{"formula": "MoSe2 (molybdenum diselenide)", "case": "P_{Se} in a sheet, doped with 12.5% phosphorus", "xc": "r2SCAN", "remark": "doubtful", "electron affinity [eV]": 5.3}
{"formula": "YbSi", "sg": "Cmcm", "case": "(001) surface, 9.6 Å film", "xc": "r²SCAN+rVV10", "remark": "doubtful: it includes the strain energy of another functional's geometry", "surface energy [J/m2]": 1.1}
{"formula": "PbCd2S3 (100)", "sg": "Imm2", "case": "4.2 Å thick", "xc": "PET-MAD-S 1.6 (machine-learned potential)", "surface energy [J/m2]": 0.3}
{"formula": "RbAuI3", "sg": "C2/m", "xc": "MACE-MPA-0 (machine-learned potential)", "volume [Å³/atom]": 44, "expt.": "volume = 40.85 Å³/atom (295 K, diffraction)"}
{"formula": "demicheleite-(Cl) (bismuth sulfide chloride)", "case": "neutral S_{Cl}, 24-atom simulation cell", "xc": "PBE+D3(BJ)", "net spin moment of the cell [μB]": 1, "largest spin moment on one atom [μB]": 0.544}
{"formula": "CuSn4", "sg": "Ccce", "case": "(110) surface, 8.3 Å film", "xc": "PBEsol", "mean distance to the nearest neighbour [Å]": 2.653, "distance between the film's outermost nuclei [Å]": 7.110, "shortest distance between two atoms [Å]": 2.628}
{"formula": "LuScAl2O6", "sg": "P-3m1", "xc": "optB88-vdW", "computed band gap [eV]": 3.9}
{"formula": "NbP (niobium phosphide)", "sg": "I4_1md", "case": "(110) slab, 5.9 Å thick", "xc": "PET-OMAD-S+D3(BJ) (machine-learned potential)", "surface energy [J/m2]": 3.2}
{"formula": "Na2HCl", "case": "(11-20)-oriented film, thickness ≈ 7 Å, indexed as {110} in the underlying cubic cell", "xc": "SCAN", "computed smallest direct gap [eV]": 3.938}
{"formula": "In2Al5AsSb6", "sg": "P1", "case": "Ga_{Al} (site 4 of 5), substitution level 1/10", "xc": "PBE+D3(BJ)", "remark": "doubtful: it includes the strain energy of another functional's geometry", "substitution energy [eV]": 0.0}
{"formula": "Ti2N2O", "sg": "Cc", "case": "C_{N} (site 1 of 2), doped with 8.33% carbon", "xc": "mBJ", "computed widest gap near the Fermi level [eV]": 1.488, "computed gap between filled and empty levels [eV]": 1.488}
{"formula": "Pt3PdGe2Si2", "sg": "Pm", "case": "As substituting for Si (next to 1 Pd and 5 Pt), 12.5% As", "xc": "PBEsol", "density of states within about 0.4 eV of the Fermi level [states/eV per atom]": 0.291}
{"formula": "TiCrN2", "sg": "P4/mmm", "xc": "PBE", "lattice constant a [Å]": 2.976, "lattice constant c [Å]": 4.181, "density [g/cm³]": 5.735, "mean distance to the nearest neighbour [Å]": 2.090, "shortest distance between two atoms [Å]": 2.090}
{"formula": "TiMoCo", "sg": "Ima2", "xc": "PBEsol", "lattice constant a [Å]": 4.797, "lattice constant b [Å]": 5.843, "lattice constant c [Å]": 5.874, "density [g/cm³]": 8.180, "mean distance to the nearest neighbour [Å]": 2.470, "shortest distance between two atoms [Å]": 2.398}
{"formula": "BaCa3Zn2N4", "sg": "Amm2", "case": "C_{N} (site 2 of 4), substitution level 1/12", "xc": "PBE", "lattice constant a [Å]": 5.310, "lattice constant b [Å]": 5.390, "lattice constant c [Å]": 12.77, "mean distance from the doped site to its nearest neighbour [Å]": 1.875, "change in volume per atom [%]": 0.314}
{"formula": "Ni6MnSe8", "sg": "Fm-3m", "case": "neutral V_{Se} (6-fold site), 30-atom cell, chemical potentials of the pure elements", "xc": "PBE", "formation energy [eV]": 1.6}
{"formula": "L12 MnZn3", "sg": "Pm-3m", "xc": "vdW-DF-C09", "remark": "not the ground state", "density of states within about 0.4 eV of the Fermi level [states/eV per atom]": 0.574, "spin polarisation near the Fermi level [%]": -25.48, "largest spin moment on one atom [μB]": 2.853, "expt.": "MnZn3 (α): ordered moment = 2.5 μB (for Mn, neutron diffraction)"}
{"formula": "ordered Ge0.1Si0.9", "sg": "R3m", "xc": "PBEsol", "lattice constant a [Å]": 3.864, "lattice constant c [Å]": 47.28}
{"formula": "BiSbSeTe2", "sg": "Pm", "case": "2D sheet, 2-layer-thick film", "xc": "LDA", "remark": "doubtful", "electron affinity [eV]": 4.7}
{"formula": "WMoSTe3", "sg": "P-3m1", "case": "neutral V_{W}, 36-atom simulation cell", "xc": "rev-vdW-DF2", "remark": "doubtful", "net spin moment of the cell [μB]": 0.003}
{"formula": "Sn2SSe", "sg": "R-3m", "case": "(11-20) surface, 8.3 Å film", "xc": "LAK", "computed smallest direct gap [eV]": 1.163}
{"formula": "rock-salt PbSe", "sg": "Fm-3m", "case": "(001) surface, 15.2 Å film", "xc": "PBE", "computed band gap [eV]": 0.7, "expt.": "bulk PbSe (halite, Fm-3m): band gap = 0.27 eV"}
{"formula": "La2RuMnSi2", "sg": "P-4m2", "xc": "PBE", "lattice constant a [Å]": 4.132, "lattice constant c [Å]": 7.460, "density [g/cm³]": 6.388, "mean distance to the nearest neighbour [Å]": 2.670, "mean distance from Mn to its 4 nearest neighbours [Å]": 2.448}
{"formula": "Mg2PCl (11-20)", "sg": "P3m1", "case": "5.9 Å thick", "xc": "SevenNet-l3i5 (machine-learned potential)", "surface energy [J/m2]": 0.6}